1. W4S3Se5 in P3m1, no. 156, chlorine replacing selenium (site 1 of 5), x_Cl = 6.67%: PBE+D3(BJ) theoretical widest gap near the Fermi level 0.300 eV, theoretical gap between filled and empty levels 0.000 eV
2. MoSSe, chlorine replacing selenium in a sheet, x_Cl = 8.33%: DFT-PBE theoretical widest gap near the Fermi level 1.423 eV, theoretical gap between filled and empty levels 0.000 eV
3. Sn3GeO8 in Pmmm, no. 47, nitrogen replacing oxygen (site 3 of 4), substituted fraction x = 1/16: HSE06@PBE theoretical widest gap near the Fermi level 2.605 eV, theoretical gap between filled and empty levels 2.605 eV, net spin moment of the cell 1 μB, largest spin moment on one atom 0.303 μB
4. ScInN2 in R-3m, no. 166: hybrid DFT (HSE06) theoretical widest gap near the Fermi level 3.061 eV, theoretical gap between filled and empty levels 3.061 eV
5. Ge3N4 in I-43d, no. 220: hybrid DFT (HSE06) theoretical widest gap near the Fermi level 3.466 eV, theoretical gap between filled and empty levels 3.466 eV
6. BeCd3Zn2S6 in P3m1, no. 156, neutral zinc-on-cadmium antisite defect (site 2 of 3), 36-atom supercell: PBE0@PBE theoretical widest gap near the Fermi level 3.194 eV, theoretical gap between filled and empty levels 3.194 eV
7. SrHfO3 in Cmcm, no. 63: DFT-PBEsol theoretical widest gap near the Fermi level 3.959 eV, theoretical gap between filled and empty levels 3.959 eV [measured: SrHfO3 (cubic perovskite, Pm-3m): band gap = 6.1 eV]
8. orthorhombic LaScO3 in Pnma, Sr substituting for La, 1 in 8: r2SCAN+rVV10+SOC theoretical widest gap near the Fermi level 4.605 eV, theoretical gap between filled and empty levels 0.000 eV [measured: undoped LaScO3 (Pnma): band gap = 6.0 eV (onset of optical conductivity)]
9. WS2 in P6_3/mmc, no. 194, iodine replacing sulfur, substituted fraction x = 1/16: DFT (LDA) theoretical widest gap near the Fermi level 0.492 eV, theoretical gap between filled and empty levels 0.000 eV [measured: undoped WS2 (P63/mmc): band gap = 1.4 eV (bulk, indirect)]
10. CaCdO2 in P4/mmm, no. 123: HSE06@PBE theoretical widest gap near the Fermi level 1.762 eV, theoretical gap between filled and empty levels 1.762 eV [measured: Cd0.5Ca0.5O (alloy, Fm-3m): optical gap = 2.83 eV]
11. Cu2O in Pn-3m, N substituting for O, 6.25% N: PBE+D3(BJ) theoretical widest gap near the Fermi level 0.511 eV, theoretical gap between filled and empty levels 0.000 eV [measured: undoped Cu2O (Pn-3m): band gap = 2.1 eV (298 K)]
12. WSSe, neutral missing sulfur atom (site 2 of 3) in a sheet, 27-atom supercell: GFN1-xTB (tight binding) theoretical widest gap near the Fermi level 1.321 eV, theoretical gap between filled and empty levels 1.321 eV
13. BiSbSe2Te, I substituting for Se (next to 1 Bi and 2 Sb) in a sheet, 1 in 8: DFT-PBE theoretical widest gap near the Fermi level 0.871 eV, theoretical gap between filled and empty levels 0.000 eV
14. YScTa2O8 in P2, no. 3: DFT-PBE theoretical widest gap near the Fermi level 4.104 eV, theoretical gap between filled and empty levels 4.104 eV
15. Ga2Al3As5 in Cm: DFT-PBEsol theoretical widest gap near the Fermi level 0.942 eV, theoretical gap between filled and empty levels 0.942 eV
16. InGaAl2O6 in P-3m1, no. 164: HSEsol theoretical widest gap near the Fermi level 4.324 eV, theoretical gap between filled and empty levels 4.324 eV
17. GeSiO4 in C2, no. 5, chlorine replacing oxygen (site 2 of 5), substituted fraction x = 1/24: DFT-PBEsol theoretical widest gap near the Fermi level 3.911 eV, theoretical gap between filled and empty levels 0.000 eV
18. ScGa2AlN4 in P-42m, no. 111, tin replacing aluminum, substituted fraction x = 1/4: rSCAN theoretical widest gap near the Fermi level 2.575 eV, theoretical gap between filled and empty levels 0.000 eV
19. MgZn2S2Se in P3m1, no. 156, arsenic replacing selenium, ε_biaxial = +1.5%, strain plane (0001) in the ordered-cell basis, doping level 1/4: DFT-PBE (remark: doubtful: the moment doesn't fit the electron count, so bands are partly filled on this k-mesh) theoretical widest gap near the Fermi level 1.091 eV, theoretical gap between filled and empty levels 0.000 eV
20. Mo2SeTe3 in P-3m1, no. 164: PW91 theoretical widest gap near the Fermi level 0.230 eV, theoretical gap between filled and empty levels 0.230 eV
21. CdI2-type MgBr2 in P-3m1, no. 164, at a (0001) biaxial strain of -0.5%: DFT (LDA) theoretical widest gap near the Fermi level 4.114 eV, theoretical gap between filled and empty levels 4.114 eV [measured: unstrained MgBr2 (P-3m1): band gap = 8.2 eV]
22. Sc3InN4 in Pmmm, no. 47: hybrid DFT (HSE06) theoretical widest gap near the Fermi level 1.618 eV, theoretical gap between filled and empty levels 1.618 eV
23. InGa3Se2S2 in P3m1, no. 156: HSE06@PBE theoretical widest gap near the Fermi level 1.711 eV, theoretical gap between filled and empty levels 1.711 eV
24. ScCu2GaO4 in P-3m1, no. 164, neutral missing gallium atom, 32-atom supercell: hybrid DFT (HSE06) theoretical widest gap near the Fermi level 1.876 eV, theoretical gap between filled and empty levels 0.000 eV, net spin moment of the cell 3 μB, largest spin moment on one atom 0.280 μB
25. ScGa3Al2N6 in Cm, no. 8, carbon replacing nitrogen (next to 2 Ga and 2 Sc), x_C = 8.33%: hybrid DFT (HSE06) (remark: doubtful) theoretical widest gap near the Fermi level 1.795 eV
26. W3MoSe6Te2 in P3m1, neutral Te-on-Se antisite (site 3 of 6), 36-atom cell: PBE0@PBE theoretical widest gap near the Fermi level 1.499 eV, theoretical gap between filled and empty levels 1.499 eV
27. BiSbTe3, sheet: hybrid DFT (HSE06) theoretical widest gap near the Fermi level 1.212 eV, theoretical gap between filled and empty levels 1.212 eV
28. GeSi5N8 in I-4, no. 82: hybrid DFT (HSE06) theoretical widest gap near the Fermi level 5.128 eV, theoretical gap between filled and empty levels 5.128 eV
29. InGa3Te2S2 in P3m1, no. 156, neutral sulfur-on-tellurium antisite defect (site 1 of 2), 32-atom supercell: HSE06@PBE theoretical widest gap near the Fermi level 0.560 eV, theoretical gap between filled and empty levels 0.560 eV
30. RbCuTe in P4/nmm, no. 129, zinc replacing copper, biaxial ε_∥ = +1% on (001), 12.5% Zn: PBEsol+U theoretical widest gap near the Fermi level 0.701 eV, theoretical gap between filled and empty levels 0.000 eV
31. InGaP2 in P3m1, no. 156, neutral missing indium atom, 36-atom supercell: PBE+D3 theoretical widest gap near the Fermi level 0.691 eV, theoretical gap between filled and empty levels 0.000 eV [measured: undoped Ga0.5In0.5P (alloy, F-43m): band gap = 1.9 eV (298 K, direct, disordered, lattice-matched to GaAs, spectroscopic ellipsometry)]
32. Y2ScAlN4 in R-3m, no. 166, neutral missing scandium atom, 32-atom supercell: DFT (LDA) (remark: doubtful: the moment doesn't fit the electron count, so bands are partly filled on this k-mesh) theoretical widest gap near the Fermi level 0.545 eV, theoretical gap between filled and empty levels 0.000 eV